Computed values

With DFT (r2SCAN), we obtain for face-centered cubic Au an elastic stiffness constant C44 of 27.30 GPa. When Au (Fm-3m) is measured, the C44 is 43.6 GPa (fcc, single crystal).
Calculations on Ge9Pb (Imm2) with DFT (LDA) (remark: doubtful) yield a density of states N(E) averaged over approximately EF ± 0.2 eV of 0.064 states/eV per atom.
With DFT-PBEsol, we obtain for ordered In0.5Ga0.5As0.5Sb0.5 (R3m) (uniaxially strained by +1.5% along [11-20], zero transverse strain) a total energy per atom referenced to zero strain of 1.833 meV atom⁻¹ and a uniaxial stress (tension positive) of 1.385 GPa.
Calculations on N2Nb3Ti (Imm2) with AM05 yield a density of states N(E) averaged over approximately EF ± 0.2 eV of 0.750 states/eV per atom.
With PET-MAD-S 1.6 (machine-learned potential), we obtain for ordered Hf0.4Ti0.6N (R-3m) a cell volume per atom of 10.4 Å³ per atom.
With DFT-PBE, we obtain for Ba2O6TaY (P4/mmm) (external pressure of 12 GPa) a computed bandgap of 0.39 eV. Measurements on Ba2O6TaY (Fm-3m) at ambient pressure find a band gap of 4.6 eV (powder, diffuse reflectance).
With DFT-PBEsol, we obtain for CHfNTi (R3m) (+0.75% [1-100]/[0001] shear strain) a mean nearest-neighbour (NN) spacing of 2.178 angstrom, a minimum first-shell distance around Ti of 2.153 angstrom and a maximum distance from Ti to its first-shell neighbors of 2.196 angstrom.
With DFT-PBEsol, we obtain for Ge2PdPt (Pmc21) a density of states N(E) averaged over approximately EF ± 0.2 eV of 0.256 states/eV per atom.
With DFT-PBEsol, we obtain for ordered CuCl0.75Br0.25 (P4/mmm) (remark: doubtful) a density of states N(E) averaged over approximately EF ± 0.2 eV of 0.042 states/eV per atom.
Calculations on LiNbO3-type MgO3Sn with DFT-PBE (remark: doubtful: the cell isn't fully relaxed) yield a lowest zone-center optical phonon frequency (negative if imaginary) of 182.9 cm^-1.
Calculations on InSbTe3 (Cc) with DFT-PBE yield a mass per unit volume of 5.344 g/cc, a mean nearest-neighbour (NN) spacing of 2.839 angstrom, a unit cell dimension a of 11.97 angstrom, a lattice parameter b of 8.166 angstrom, a lattice parameter c of 8.135 angstrom and a lattice parameter β (conventional cell) of 104.5 °.
With DFT-PBEsol, we obtain for ordered Si0.5Ge0.5O2 (P-421m) a mass per unit volume of 5.240 g/cc, a mean nearest-neighbour (NN) spacing of 1.801 angstrom, a unit cell dimension a of 4.319 angstrom, a lattice parameter c of 5.596 angstrom and an average distance from the Si site to its 6 nearest neighbors of 1.804 angstrom.
With HSE06@PBE, we obtain for Li2TaNbO6 (Amm2) (+4.5% biaxial strain in the (100) plane, other dimensions held) a computed direct band gap of 5.497 eV.
Calculations on rutile SnO2 (P42/mnm) (-1% biaxial strain in the (001) plane) with MACE-MPA-0 (machine-learned potential) yield a cell volume per atom of 12.4 Å³ per atom. Experiment gives unstrained SnO2 (P42/mnm) a volume of 11.91 Å³/atom (diffraction).
Calculations on a nanosheet of Br4CoCr3S4 (uniaxial strain εxx = +2.4%, x ∥ shortest lattice vector) with DFT-PBE yield a largest single-site spin moment (m_max) of 2.869 μB, a total energy per atom referenced to zero strain of 4.707 meV atom⁻¹ and a 2D uniaxial stress σ (positive in tension) of 2.239 N/m.
Calculations on fcc Ag (external pressure of 4 GPa) with DFT-PBEsol yield a unit cell dimension a of 4.011 angstrom, a mass per unit volume of 11.10 g/cc, a mean nearest-neighbour (NN) spacing of 2.836 angstrom, a minimum first-shell distance around Ag of 2.836 angstrom, a maximum distance from Ag to its first-shell neighbors of 2.836 angstrom and a volumetric strain of -3.038 %. Measurements on Ag (Fm-3m) at ambient pressure find a = 4.08 Å (photographic X-ray diffraction) and a density of 10.5 g/cm³ (bulk).
Calculations on ordered YScAl0.5In0.5N3 (P2/m) (ε_biax = -1.5% in the (001) plane) with PET-OMAD-S+D3(BJ) (machine-learned potential) yield a total energy per atom referenced to zero strain of 7.267 meV atom⁻¹ and a ⟨σ∥⟩ (tension positive) of -6.725 GPa.
Calculations on F3Y (Pm-3m) with PET-OMAD-S (machine-learned potential) yield a cell volume per atom of 20.3 Å³ per atom. Experimentally, F3Y (Pnma) has a volume of 11.96 Å³/atom (diffraction).
Calculations on zinc-blende SeZn (F-43m) with GW (G0W0@PBE) yield a computed bandgap of 2.36 eV. As measured, it has a band gap of 2.67 eV (zincblende).
Calculations on Ba2NbRuO6 (Fm-3m) with DFT-PBE yield a formation enthalpy of -2.45 eV atom⁻¹.
Calculations on ordered ZnS0.5Se0.5 (P3m1) (ε_biax = +2.4% in the (0001) plane) with PET-OMAD-S (machine-learned potential) yield a total energy per atom referenced to zero strain of 9.883 meV atom⁻¹ and a ⟨σ∥⟩ (tension positive) of 3.091 GPa.
With DFT-PBE, we obtain for ZrCo3P2 (P6/mmm) (remark: doubtful) a magnetic moment per atom of 0.19 μB per atom.
With MACE-MPA-0 (machine-learned potential), we obtain for WC-type CV (ε_biax = +1% in the (0001) plane) a cell volume per atom of 9.6 Å³ per atom. Experiment gives unstrained CV (Fm-3m) a volume of 9.14 Å³/atom (diffraction).
Calculations on Ag2Al5Ni (Pmm2) (+2.4% biaxial (001) strain at constant perpendicular cell length) with DFT-PBEsol yield a mean nearest-neighbour (NN) spacing of 2.590 angstrom, a minimum first-shell distance around Ag of 2.502 angstrom and a maximum distance from Ag to its first-shell neighbors of 3.060 angstrom.
Calculations on Co3Rh (P-6m2) (external pressure of 10 GPa) with DFT-PBEsol yield a computed bandgap of 0.00 eV.
Calculations on Ba3Sn2TiO9 (P4/mmm) with rigid-ion Morse (force field) yield an elastic stiffness constant C44 of 106.6 GPa, a polycrystalline Poisson's ratio ν (Hill average) of 0.254, a longitudinal sound velocity vl (polycrystalline) of 6.393 km s⁻¹, a speed of sound (shear waves, polycrystal) of 3.671 km s⁻¹ and a Debye temperature derived from elastic moduli of 508.0 K.
Calculations on LiNa5Se6 (P-62m) (external pressure of 1.5 GPa) with DFT (LDA) yield a cell volume per atom of 22.3 Å³ per atom.
With DFT-PBEsol, we obtain for KEuPd5Ag5 (Cmm2) a cell volume per atom of 19.2 Å³ per atom.
With SevenNet-0 (machine-learned potential), we obtain for a nanosheet of FeMnSSe (-1.2% in-plane uniaxial strain perpendicular to the shortest lattice vector) a total energy per atom referenced to zero strain of 0.409 meV atom⁻¹ and a 2D uniaxial stress σ (positive in tension) of -0.382 N/m.
With DFT-PBE, we obtain for As2CdFeNa2 (P-4m2) (↑↓↑↓ spin stacking of (001) planes) a density of states N(E) averaged over approximately EF ± 0.4 eV of 0.589 states/eV per atom and a largest single-site spin moment (m_max) of 3.035 μB.
Calculations on ordered Ta0.5Nb0.5As0.5P0.5 (Imm2) (uniaxial [010] strain of +1.6%) with DFT-PBEsol yield a cell volume per atom of 16.4 Å³ per atom.
With DFT-PBEsol, we obtain for BiO2Y2 (I4/mmm) (+1.5% biaxial (001) strain at constant perpendicular cell length) (remark: doubtful) a density of states N(E) averaged over approximately EF ± 0.2 eV of 0.123 states/eV per atom.